- monoclinic BiK2SSe3Y in Pm: PBEsol longitudinal speed of sound in a polycrystal 3.843 km/s, transverse speed of sound in a polycrystal 2.225 km/s, elastic Debye temperature 241.6 K
- tetragonal LuMn2Si2 (lutetium manganese silicide) in I4/mmm: optB88-vdW+U density of states within about 0.2 eV of the Fermi level 0.496 states/eV per atom, spin polarisation near the Fermi level 8.08 %, largest spin moment on one atom 1.711 μB
- zinc blende SrTe: evGW@r2SCAN computed smallest direct gap 4.980 eV; vs observed: SrTe (Fm-3m): smallest direct gap 3.6 eV (optical spectroscopy)
- vacancy-ordered double perovskite Cs2PtCl6 in Fm-3m, at 2 GPa: TPSS volume 28.3 Å³/atom; vs observed: Cs2PtCl6 (Fm-3m) at ambient pressure: volume 29.35 Å³/atom (diffraction)
- trigonal Pd9InSb2 (palladium indium antimonide) in P-3m1, +6.75% shear strain between [0001] and [1-100]: MS-B86bl density of states within about 0.4 eV of the Fermi level 0.396 states/eV per atom, energy relative to the unstrained cell 10.93 meV/atom, shear stress 3.044 GPa
- cubic Pd-Ga-Al compound PdGaAl in F-43m: HSE06 energy of formation -0.64 eV/atom
- tetragonal AgCoSe2 (silver cobalt selenide) in I-42d: LDA density of states within about 0.2 eV of the Fermi level 0.846 states/eV per atom, largest spin moment on one atom 0.000 μB
- tetragonal Nb-V-Zn compound Nb6VZn in I4/mmm: SG4 volume 16.6 Å³/atom
- monoclinic FSeZn in C2, +0.8% biaxial strain in the (001) plane: HSE06 lattice constant a 8.561 Å, lattice constant b 6.611 Å, lattice constant c 6.077 Å, density 3.910 g/cm³, mean distance to the nearest neighbour 2.082 Å, shortest distance from F to its first shell of neighbours 1.928 Å
- orthorhombic Ta-Nb-Mo compound TaNbMo in Imma: optB86b-vdW (remark: doubtful: it includes the strain energy of another functional's geometry) energy of formation 0.04 eV/atom
- orthorhombic Al3As2InP2 in Amm2, +3.6% uniaxial strain along [100], other dimensions held: PET-OMat-S (machine-learned potential) energy relative to the unstrained cell 11.27 meV/atom, uniaxial stress, positive in tension 4.165 GPa
- KNaS in Pnma, on the lattice of KCuS: vdW-DF-cx computed band gap 1.86 eV
- monoclinic Au2MgSSe3Sn in Cm: optB88-vdW (remark: doubtful: the gap is so narrow that the bands may be crossed or inverted) computed smallest direct gap 0.049 eV
- trigonal KSrRhF6 (potassium strontium rhodium fluoride) in P312: PET-MAD-S 1.6 (machine-learned potential) volume 16.6 Å³/atom
- orthorhombic BBiGa3P3 in Amm2: PBEsol lowest optical phonon at the zone centre (negative if imaginary) 62.37 cm⁻¹
- triclinic AgC2F6O6Se2 in P-1: HSE06+D3(BJ) density of states within about 0.4 eV of the Fermi level 0.132 states/eV per atom
- tetragonal BrInO4Sb2 in P4/mmm: PBEsol energy of formation -1.43 eV/atom
- monoclinic AlAsBGa2N3 in Pm: HSE06 computed smallest direct gap 1.051 eV
- tetragonal Y-Lu-Zn-In compound YLu3Zn2In2 in I4mm: HSE06 computed band gap 0.00 eV
- KLiS in P4/nmm, on the lattice of RbLiS: LDA (remark: doubtful) hole mass (harmonic mean over directions) 1.099 m_e
- monoclinic ordered SnS0.4Te0.6 in Cm: vdW-DF2 (remark: doubtful: it relaxed to a cell whose proportions differ from the given one's by over 8%; without LO-TO splitting) top optical phonon 206 cm-1
- CaMg2NAs in P4/mmm: PBEsol energy of formation -0.91 eV/atom
- monoclinic Ba4SiSnTe8 in Pm: optB86b-vdW (remark: doubtful) mean electron mass 0.57 m_e
- cubic InAlO3 (indium aluminum oxide) in Pm-3m, on the lattice of LaAlO3: r2SCAN density of states within about 0.2 eV of the Fermi level 0.277 states/eV per atom